At the PBEsol level, Zr8Si3Ge (P422) shows a V/N of 19.0 Å^3/atom.
According to PBEsol, Ag2 F6 Pd1 (P3̄1m, trigonal) has a V/N of 14.0 Å^3/atom.
At the HSE06 level, Fe3 Ga12 Ru1 (Amm2, orthorhombic) shows a V/N of 16.0 Å^3/atom.
At the HSE06+D3(BJ) level, Pt2 Se3 Te1 (P3m1, trigonal) (at 2 GPa) shows a V/N of 19.5 Å^3/atom.
According to PET-OMAD-S (machine-learned potential), La2B3C (Imm2) has a V/N of 12.7 Å^3/atom.
According to r²SCAN+SOC, cotunnite HfO2 (Pnma) (+1.2% biaxial strain in the (001) plane) has a V/N of 10.0 Å^3/atom. Measurements on unstrained HfO2 (P21/c) find a volume of 11.53 Å³/atom (diffraction).
At the PBEsol level, rhombohedral LaFeO3 (R-3c) (+2.4% biaxial strain in the (0001) plane) (remark: doubtful) shows a V/N of 11.5 Å^3/atom. When unstrained LaFeO3 (Pnma) is measured, the volume is 12.14 Å³/atom (275 K, diffraction).
At the vdW-DF3-opt1 level, half-Heusler ZrRhBi shows a V/N of 21.7 Å^3/atom.